Computed values

| Formula | Symmetry | System | Theory | Remark | Result | measured |
|---|---|---|---|---|---|---|
| trigonal Ga3AsSb2 | P3m1 | P = 6 GPa | LDA | - | mean density of states in a window of roughly ±0.2 eV centred on EF 0.025 states/eV per atom | - |
| tetragonal NiPt5Fe2 | I4/mmm | (001)-plane biaxial strain: -2.4% | r²SCAN | - | magnetic moment 1.2 μ_B/atom | - |
| monoclinic Zr2FeGe | P21/m | - | AM05 | - | mean density of states in a window of roughly ±0.2 eV centred on EF 0.709 states/eV per atom | - |
| orthorhombic Ga2InAsSb2 | Imm2 | - | r²SCAN | - | unit-cell edge length a 4.320 Å; lattice parameter b 4.341 Å; unit-cell edge length c 18.40 Å; ρ 5.513 g/cm^3; average nearest-neighbor distance ⟨dNN⟩ 2.612 Å; shortest In–neighbor distance in the first coordination shell 2.656 Å | - |
| tetragonal Ti2Nb2N3 | I4/mmm | keeping the Ti2Mo2N3 lattice | r²SCAN+SOC | - | mean density of states in a window of roughly ±0.2 eV centred on EF 0.446 states/eV per atom | - |
| PtTeCl2 | P-1 | - | GAM | doubtful: it includes the strain energy of another functional's geometry | E_form -0.4 eV per atom | - |
| tetragonal AuIn2AsTe2 | I-4m2 | - | r²SCAN | - | computed electronic band gap 0.0 eV | - |
| stannite Cu2CdGeSe4 | I-42m | - | BEEF-vdW | without LO-TO splitting | highest-frequency Γ mode without LO–TO splitting 243 cm⁻¹ | Cu2CdGeSe4 (Pmn21): highest zone-centre phonon = 277 cm⁻¹ (powder, 295 K, micro-Raman) |
| monoclinic SrNbF7 | P21/m | - | HSE06+BSE | - | binding energy of the first direct exciton 2.963 eV; lowest bright exciton energy 5.526 eV; BSE refractive index at 589 nm 1.642 | - |
| tetragonal Mo3Ru2Cu | P4/mmm | - | GGA-PBEsol | without LO-TO splitting | highest-frequency Γ mode without LO–TO splitting 236 cm⁻¹ | - |
| cubic LaPdP | F-43m | - | PET-OMat-S (machine-learned potential) | - | elastic stiffness c11 140.4 GPa; elastic stiffness c12 66.09 GPa; elastic stiffness c44 -3.16 GPa | - |
| rhombohedral In2Au3As5 | R3m | - | MACE-MPA-0 (machine-learned potential) | - | Hill shear modulus 10.65 GPa; modulus of elasticity (Hill average) 30.01 GPa; elastic stiffness c11 77.84 GPa; elastic stiffness c12 50.93 GPa; elastic stiffness c13 41.89 GPa; elastic stiffness c33 71.04 GPa | - |
| rhombohedral In4Al3P4Sb3 | R3m | - | PET-MAD-S 1.6 (machine-learned potential) | - | elastic stiffness c44 24.41 GPa; Poisson's ratio (Hill) 0.292; empirical Vickers hardness estimate 4.226 GPa; longitudinal acoustic velocity (polycrystalline average) 4.603 km s⁻¹; transverse sound velocity vt of the polycrystalline aggregate 2.493 km s⁻¹; θD from elastic constants 275.7 K | - |
| orthorhombic Ga2Al2In3P7 | Imm2 | - | PET-OMat-S (machine-learned potential) | - | Hill shear modulus 39.29 GPa; modulus of elasticity (Hill average) 99.26 GPa; frequency of the highest optical mode at Γ in the computed cell 421.4 cm⁻¹; energy relative to the composition-weighted average of Ga2Al5P7 and Ga2In5P7 in their Imm2 forms 0.176 meV atom⁻¹; Poisson's ratio (Hill) 0.263; empirical Vickers hardness estimate 5.933 GPa | - |
| tetragonal WCu4 | I4/m | - | LDA | - | volume per atom 12 Å^3/atom | - |
| rhombohedral Al2O3 | R3m | - | DD-r²SCANH | - | computed minimum direct energy gap 8.005 eV | Al2O3 (corundum, R-3c): band gap = 9.1 eV (300 K, normal-incidence specular reflectance) |
| hexagonal Mo3GaC2 | P63/mmc | - | HSE06 | - | computed electronic band gap 0.0 eV | - |
| trigonal KLiBe2P2 | P-3m1 | - | MS0 | - | volume per atom 17 Å^3/atom | - |
| ThCr2Si2-type LaCo2P2 | I4/mmm | - | r²SCAN+SOC | - | magnetic moment 0.3 μ_B/atom | net moment = 0.184 μB/atom (at 2 K, from Arrott plots of the magnetisation, on a single crystal) |
| monoclinic Co2SbAsS2 | P21 | - | r²SCAN+rVV10 | - | E_form -0.5 eV per atom | - |
| tetragonal LuOs2Si2 | I4/mmm | - | GGA-PBEsol | - | bulk modulus B0 193 GPa | - |
| monoclinic RbTlS5 | Cm | - | MACE-MPA-0 (machine-learned potential) | doubtful: it relaxed to a cell whose proportions differ from the given one's by over 8% | bulk modulus B0 6 GPa | - |
| orthorhombic Hf3Pb | Cmcm | - | GGA-PBEsol | - | bulk modulus B0 114 GPa | - |
| monoclinic HfSe2 | P21/c | - | r²SCAN | - | volume per atom 23 Å^3/atom | - |
| PtAgZn2 | Fm-3m | - | AM05 | without LO-TO splitting | highest-frequency Γ mode without LO–TO splitting 195 cm⁻¹ | - |
| monoclinic ZrTiPSe2 | P2/m | - | vdW-DF3-opt1 | - | mean density of states in a window of roughly ±0.4 eV centred on EF 0.390 states/eV per atom; energy relative to the composition-weighted average of Ti2PSe2 and Zr2PSe2 in their R-3m forms 26.99 meV atom⁻¹ | - |
| orthorhombic CoCuPd8 | Cmmm | - | GGA-PBEsol | - | longitudinal acoustic velocity (polycrystalline average) 4.986 km s⁻¹; transverse sound velocity vt of the polycrystalline aggregate 2.386 km s⁻¹; θD from elastic constants 332.2 K | - |
| triclinic Sr2SeS5 | P1 | - | Hartree-Fock | doubtful: it includes the strain energy of another functional's geometry | energy relative to the composition-weighted average of SrSe3 and SrS3 in their Pc forms 7.087 meV atom⁻¹ | - |
| rhombohedral NaLuSb2O6 | R3 | - | SevenNet-l3i5 (machine-learned potential) | - | elastic stiffness c44 29.32 GPa; Poisson's ratio (Hill) 0.231; longitudinal acoustic velocity (polycrystalline average) 4.012 km s⁻¹; transverse sound velocity vt of the polycrystalline aggregate 2.372 km s⁻¹; θD from elastic constants 320.7 K | - |
| monoclinic Cu2ZnIn2S5 | Cm | - | HSE06 | - | volume per atom 21 Å^3/atom | - |
| monoclinic Pt3TeO2Se3 | Cm | - | rVV10 | - | θD from elastic constants 213.7 K | - |
| anti-ReO3 Cu3N | - | - | GGA-PBEsol | - | softest optical mode frequency at q = 0 (negative if unstable) 89.11 cm⁻¹ | - |